With HSE06, we obtain for a neutral missing oxygen atom (VO) in monoclinic Ag2MgGeO4 (space group Pc, no. 7) (O-rich chemical potentials) a formation energy of 3.1 eV. In the lab, BaSnSi3O9 (P-6c2) shows a volume of 13.77 Å³/atom (diffraction). With LDA, we obtain for BaSnSi3O9 (space group P-6c2) a volume of 14 Å³/atom. Calculations on triclinic Y4Al4O11 (space group P1, no. 1) with G0W0 with the Bethe-Salpeter equation (from r2SCAN) (remark: estimated for the indirect exciton, with the direct one at 3.34 eV) yield a calculated optical gap by G0W0 and the Bethe-Salpeter equation of 3.13 eV. Calculations on rhombohedral Pt15Sc16RuO56 (space group R-3m, no. 166) with r2SCAN yield a formation energy of -2.2 eV/atom. Calculations on orthorhombic BiAsTe3 (space group Pnma, no. 62) with r2SCAN+D4 yield a density of 6.62 g/cm³ and an energy above competing phases of 43 meV/atom. Calculations on monoclinic Li3LaGa2 (space group C2/m, no. 12) with r2SCAN+rVV10 yield a volume of 20 Å³/atom. Calculations on monoclinic Cu2CdSnSeS3 (space group Cm, no. 8) with the study of doping limits (r2SCAN, against HSE06's band edges) yield a n-type doping limit below the conduction-band bottom of 0.158 eV and a p-type doping limit above the valence-band top of 0.25 eV. Calculations on Ba7VW8O32 (space group P1) with r2SCAN yield a volume of 16 Å³/atom. Calculations on orthorhombic Zr3N2 (space group Immm, no. 71) with r2SCAN yield a density of 6.84 g/cm³, a cohesive energy of 6.93 eV/atom and a states at Fermi level of 0.387 per eV per atom. Calculations on the (100) surface of Y2Si (space group Pnma) with r2SCAN yield a surface energy of 1.1 J/m2. With PBEsol, we obtain for rhombohedral Zr2CN (space group R-3m, no. 166) a magnetic moment of 0.0 μB/atom. With G₀W₀@r2SCAN, before the exciton, we obtain for rhombohedral LaOF a calculated band gap by G0W0, before the exciton of 7.10 eV. Calculations on cubic GaZr7N8 (space group Fm-3m, no. 225) with r2SCAN yield a formation energy of -1.6 eV/atom. With r2SCAN, we obtain for cubic AuGa2 (space group Fm-3m, no. 225) a bulk modulus of 87 GPa. Calculations on cubic Sr16YCo7Nb8O48 (space group Fm-3m, no. 225) with r2SCAN+U yield a magnetic moment of 0.0 μB/atom. With r2SCAN, we obtain for orthorhombic ScTi4N6 (space group Cmcm, no. 63) a density of 4.80 g/cm³, an energy above competing phases of 5 meV/atom, a cohesive energy of 6.52 eV/atom and a states at Fermi level of 0.15 per eV per atom. Calculations on CdPdTeO6 (space group P-31c) with r2SCAN+rVV10 yield a magnetic moment of 0.0 μB/atom. With r2SCAN, we obtain for the monoclinic Ba2Pd9Sb3 (11-1) surface (space group C2/c, no. 15) a surface energy of 0.9 J/m2. Calculations on cubic Sr16Co7InNb8O48 (space group Fm-3m, no. 225) with r2SCAN+U, without spin-orbit coupling, over all directions yield an electron effective mass of 0.65 m_e. Calculations on a neutral missing oxygen atom (VO) in pyrochlore Ca2Ir2O7 with r2SCAN yield a change of the net moment by a vacancy of -3.01 μB. Calculations on tetragonal Ga2GeTe (space group I-42d, no. 122) with the study of doping limits (r2SCAN, against HSE06's band edges) yield a p-type doping limit above the valence-band top of -0.16 eV and a n-type doping limit below the conduction-band bottom of 0.28 eV. With r2SCAN, we obtain for rhombohedral CrSi15N32 (space group R-3, no. 148) (remark: the magnetic order is undecided) a magnetic moment of 0.0 μB/atom. With G₀W₀@r2SCAN (with r2SCAN's spin-orbit coupling added), we obtain for orthorhombic ZnIn2SnO6 (space group Ibca, no. 73) a calculated least direct gap by G0W0 with spin-orbit coupling of 2.98 eV and a calculated excess of the least direct gap over the band gap by G0W0 with spin-orbit coupling of 0.00 eV. Calculations on the hexagonal BaAl5 (11-20) surface (space group P6/mmm, no. 191) with r2SCAN+rVV10 yield a surface energy of 1.0 J/m2. With DD-r2SCANH with spin-orbit coupling, we obtain for triclinic AgZn3GaSe5 (space group P1, no. 1) a calculated band gap of 2.2 eV. Calculations on monoclinic Sr4SeS3 (space group C2/m, no. 12) with r2SCAN+rVV10 yield a density of 3.90 g/cm³, an energy above competing phases of 5 meV/atom and a cohesive energy of 4.92 eV/atom. Experiment gives NaNbO3 (perovskite type) a density of 4.556 g/cm³ (X-ray cell volume). With r2SCAN+rVV10, we obtain for N-phase NaNbO3 a density of 4.60 g/cm³, an energy above competing phases of -51 meV/atom and a cohesive energy of 6.06 eV/atom. Calculations on Ti4SnO10 (space group P-1) with HSE06 yield a magnetic moment of 0.0 μB/atom. Calculations on the (11-2) surface of CuAs2O6 (space group C2/m) with r2SCAN yield a surface energy of 0.7 J/m2. Calculations on tetragonal Hf2NbIn (space group P4/mmm, no. 123) with r2SCAN yield a volume of 21 Å³/atom. With r2SCAN, we obtain for orthorhombic Fe2GaAl (space group Pmmm, no. 47) a density of 6.67 g/cm³, an energy above competing phases of 57 meV/atom, a cohesive energy of 4.07 eV/atom and a states at Fermi level of 0.41 per eV per atom. Calculations on orthorhombic NdBO3 with r2SCAN yield a density of 5.74 g/cm³ and an energy above competing phases of -82 meV/atom.